Calculated properties

Compound; Space group; Functional; Result; experiment
chalcopyrite AgAlS2; I-42d, #122; r2SCAN+D3; "lattice constant a 5.702 Å; lattice constant c 10.277 Å"; a = 5.707, c = 10.28 Å (chalcopyrite, 298 K)
delta-Er2S3; P21/m; revPBE+D3; "lattice constant a 10.008 Å; lattice constant b 3.919 Å; lattice constant c 17.286 Å; cell angle β 98.70 degrees"; -
bcc Mo; -; BEEF-vdW; lattice constant a 3.166 Å; a = 3.14 Å
LiSrBO3; P21/c, #14; PBE0; "lattice constant a 6.587 Å; lattice constant b 6.640 Å; lattice constant c 7.787 Å; cell angle β 123.70 degrees"; a = 6.476, b = 6.684 Å (diffraction, on the paper's own axes)
matlockite-type LaOCl; -; PBE0; "lattice constant a 4.113 Å; lattice constant c 6.940 Å"; a = 4.117, c = 6.881 Å
θ-CuAl2; I4/mcm; vdW-DF-cx; "lattice constant a 6.046 Å; lattice constant c 4.801 Å"; a = 6.066, c = 4.874 Å (θ (tetragonal))
cubic BaZrO3; Pm-3m, #221; HSEsol; lattice constant a 4.162 Å; a = 4.193 Å (cubic perovskite)
C40 VSi2; P6422; RPBE; "lattice constant a 4.593 Å; lattice constant c 6.399 Å"; a = 4.572 Å (hexagonal)